First-principles data

A (111) slab of vacancy-ordered double perovskite rubidium hexachloropalladate (5.7 Å film) was studied in r2SCAN, where its mean NN distance equals 2.567 Å, its slab thickness between the outermost nuclei equals 2.699 Å and its shortest interatomic distance equals 2.334 Å.
The (010) surface of Sr2CN2Cl2 in C2/m (4.2 Å film) was studied in HSE06@PBE, where its theoretical energy gap equals 4.3 eV.
Within PBEsol, a (110) slab of L10 CoNi (5.1 Å film) is found to have a mean NN distance of 2.398 Å, a slab thickness between the outermost nuclei of 3.378 Å and a shortest interatomic distance of 2.391 Å.
Within PW91, ordered RbBSe0.5S2.5 in P2_1 (remark: doubtful: it includes the strain energy of another functional's geometry) is found to have a formation energy of -0.7 eV/atom.
Within PBEsol, a neutral Sb-on-Sc antisite in a sheet of ScSbSeTe2 (35-atom cell, from the pure elements) is found to have a ΔE_f of 2.5 eV.
Within optB86b-vdW+U, the Te_i⁰ defect in Cd1 Mn1 Te2 in Cm (32-atom cell) is found to have a total spin moment per cell of 0.002 μB and a largest single-site spin moment (m_max) of 4.489 μB.
The Si_B defect in B2 Ge1 O6 Pb1 in R-3 (1 in 8) was studied in PBEsol, where its unit cell dimension a equals 4.825 Å, its cell length c equals 17.10 Å, its ⟨d_NN⟩ (dopant site, 3-fold coordination) equals 1.708 Å and its per-atom volume change ΔV/V_0 equals 4.184 %.
In the lab, HfO2 (Pbca) shows a volume of 11.04 Å³/atom (diffraction). hafnia (HfO2) in Pbca was studied in MACE-MPA-0 (machine-learned potential), where its mean atomic volume equals 12 Å^3/atom.